DFT results

Task: estimate the r2SCAN+D4 result for Bi2Se3 (R-3c) (on the lattice of Bi2S3) (remark: doubtful).
Answer: static dielectric constant ε0 41.0
As measured, unstrained Bi2Se3 (rhombohedral layered (tetradymite type), R-3m) has a static permittivity of 100 (single crystal, in the basal plane, 300 K, far-infrared reflectivity).

Q: What does LDA give for cubic MgScPtZn (F-43m, No. 216)?
A: The formation energy per atom is -0.73 eV/atom.

Task: estimate the BEEF-vdW result for tetragonal MoFe2Rh (I4/mmm, No. 139) (remark: doubtful).
Answer: D(E) averaged from about 0.2 eV below to about 0.2 eV above EF 1.067 states/eV per atom, average band velocity magnitude at EF 3.123 10⁵ m/s, DOS spin polarization near EF -40.02 % and maximum spin magnetic moment on a single atom 2.175 Bohr magnetons

Task: estimate the PET-OMat-S (machine-learned potential) result for tetragonal Sr2CaGaN3 (P4/mmm, No. 123) (strained +1.8% in shear between [110] and [001]) (remark: without LO-TO splitting).
Answer: top zone-centre optical mode 773 cm-1